DFT results

[Boltzmann equation in r2SCAN] monoclinic Fe1 P1 S1 (#14), temperature: 300: mean phonon thermal conductivity at 300 K calculated with the r2SCAN functional = 64.9 W/m·K, r2SCAN BTE phonon thermal conductivity κph in the direction of poorest heat conduction at 300 K = 62.19 W/m·K, ratio of κL in the most conductive direction to that in the least conductive at 300 K (Boltzmann transport, r²SCAN) = 1.08, mean fractional phonon linewidth at T = 300 K from r²SCAN Boltzmann transport calculations = 0.1 %, off-diagonal fraction κOD/κL at 300 K (BTE, r2SCAN) = 0.0 %
[Boltzmann equation in r2SCAN] monoclinic O2 Rb1 Sb1 (#15), temperature: 300: mean phonon thermal conductivity at 300 K calculated with the r2SCAN functional = 1.78 W/m·K, r2SCAN BTE phonon thermal conductivity κph in the direction of poorest heat conduction at 300 K = 0.73 W/m·K, ratio of κL in the most conductive direction to that in the least conductive at 300 K (Boltzmann transport, r²SCAN) = 4.45, mean fractional phonon linewidth at T = 300 K from r²SCAN Boltzmann transport calculations = 4.1 %, off-diagonal fraction κOD/κL at 300 K (BTE, r2SCAN) = 8 %
[Boltzmann equation in r2SCAN] anatase (TiO2), temperature: 300: mean phonon thermal conductivity at 300 K calculated with the r2SCAN functional = 10.4 W/m·K [measured: TiO2 (anatase, I41/amd): thermal conductivity 5.7 W/(m K) (300 nm polycrystalline sputtered film, through-thickness, electrical conductivity below 3 S/m, pulsed light heating thermoreflectance)]
[Boltzmann equation in r2SCAN+U] layered LiCoO2 (R-3m): mean phonon thermal conductivity at 300 K calculated with the r2SCAN functional = 30.31 W/m·K [measured: thermal conductivity 4 W/(m K) (polycrystal, 280 K, steady-state)]
[Boltzmann equation in r2SCAN] ZnO2 (Pa-3): mean phonon thermal conductivity at 300 K calculated with the r2SCAN functional = 12.86 W/m·K
[Boltzmann equation in r2SCAN] PbAs2O6 (P-31m), temperature: 300: mean phonon thermal conductivity at 300 K calculated with the r2SCAN functional = 8.1 W/m·K, r2SCAN BTE phonon thermal conductivity κph in the direction of poorest heat conduction at 300 K = 3.50 W/m·K, ratio of κL in the most conductive direction to that in the least conductive at 300 K (Boltzmann transport, r²SCAN) = 2.99, mean fractional phonon linewidth at T = 300 K from r²SCAN Boltzmann transport calculations = 1.3 %, off-diagonal fraction κOD/κL at 300 K (BTE, r2SCAN) = 3 %
[Boltzmann equation in r2SCAN] rhombohedral K1 O2 Y1 (#166), temperature: 300: mean phonon thermal conductivity at 300 K calculated with the r2SCAN functional = 8.8 W/m·K, r2SCAN BTE phonon thermal conductivity κph in the direction of poorest heat conduction at 300 K = 4.64 W/m·K, ratio of κL in the most conductive direction to that in the least conductive at 300 K (Boltzmann transport, r²SCAN) = 2.36, mean fractional phonon linewidth at T = 300 K from r²SCAN Boltzmann transport calculations = 1.8 %, off-diagonal fraction κOD/κL at 300 K (BTE, r2SCAN) = 2 %
[Boltzmann equation in r2SCAN] LiNbO3-type ZnTiO3 (#161), temperature: 300: mean phonon thermal conductivity at 300 K calculated with the r2SCAN functional = 5.24 W/m·K
[Boltzmann equation in r2SCAN] Zn3WN4 (Pmn21), temperature: 300: mean phonon thermal conductivity at 300 K calculated with the r2SCAN functional = 37.1 W/m·K, r2SCAN BTE phonon thermal conductivity κph in the direction of poorest heat conduction at 300 K = 33.36 W/m·K, ratio of κL in the most conductive direction to that in the least conductive at 300 K (Boltzmann transport, r²SCAN) = 1.21, mean fractional phonon linewidth at T = 300 K from r²SCAN Boltzmann transport calculations = 0.6 %, off-diagonal fraction κOD/κL at 300 K (BTE, r2SCAN) = 0.0 %
[Boltzmann equation in r2SCAN] CaTiO3 (R3c), temperature: 300: mean phonon thermal conductivity at 300 K calculated with the r2SCAN functional = 5 W/m·K [measured: CaTiO3 (Pnma): thermal conductivity 4.7 W/(m K) (ceramic, 298 K, 2.2% porosity)]
[Boltzmann equation in r2SCAN] hexagonal As1 Cu1 Sr1 (#194), temperature: 300: mean phonon thermal conductivity at 300 K calculated with the r2SCAN functional = 5.42 W/m·K
[Boltzmann equation in r2SCAN] NdTaO4 (P21/c), temperature: 300: mean phonon thermal conductivity at 300 K calculated with the r2SCAN functional = 3.07 W/m·K, r2SCAN BTE phonon thermal conductivity κph in the direction of poorest heat conduction at 300 K = 2.01 W/m·K, ratio of κL in the most conductive direction to that in the least conductive at 300 K (Boltzmann transport, r²SCAN) = 1.96, mean fractional phonon linewidth ⟨Γ/ω⟩ at T = 300 K from r²SCAN = 2.7 %, off-diagonal fraction κOD/κL at 300 K (BTE, r2SCAN) = 17 %
[Boltzmann equation in r2SCAN] rhombohedral Ir2 S3 (#167), temperature: 300: mean phonon thermal conductivity at 300 K calculated with the r2SCAN functional = 32.0 W/m·K
[Boltzmann equation in r2SCAN] cubic Ca1 Na1 Sb1 (#216), temperature: 300: mean phonon thermal conductivity at 300 K calculated with the r2SCAN functional = 5.4 W/m·K, r2SCAN BTE phonon thermal conductivity κph in the direction of poorest heat conduction at 300 K = 5.39 W/m·K, ratio of κL in the most conductive direction to that in the least conductive at 300 K (Boltzmann transport, r²SCAN) = 1.00, mean fractional phonon linewidth at T = 300 K from r²SCAN Boltzmann transport calculations = 1.3 %, off-diagonal fraction κOD/κL at 300 K (BTE, r2SCAN) = 2 %
[Boltzmann equation in r2SCAN] cubic BAs, temperature: 300: mean phonon thermal conductivity at 300 K calculated with the r2SCAN functional = 1404.5 W/m·K, r2SCAN BTE phonon thermal conductivity κph in the direction of poorest heat conduction at 300 K = 1404.5 W/m·K, ratio of κL in the most conductive direction to that in the least conductive at 300 K (Boltzmann transport, r²SCAN) = 1.00, mean fractional phonon linewidth at T = 300 K from r²SCAN Boltzmann transport calculations = 0.0 %, off-diagonal fraction κOD/κL at 300 K (BTE, r2SCAN) = 0.0 % [measured: thermal conductivity 11.4 W/(cm K) (zincblende)]
[Boltzmann equation in r2SCAN] monoclinic Al1 F7 Hf1 (#4), temperature: 300: mean phonon thermal conductivity at 300 K calculated with the r2SCAN functional = 4.8 W/m·K, r2SCAN BTE phonon thermal conductivity κph in the direction of poorest heat conduction at 300 K = 4.27 W/m·K, ratio of κL in the most conductive direction to that in the least conductive at 300 K (Boltzmann transport, r²SCAN) = 1.28, mean fractional phonon linewidth at T = 300 K from r²SCAN Boltzmann transport calculations = 2.1 %, off-diagonal fraction κOD/κL at 300 K (BTE, r2SCAN) = 10 %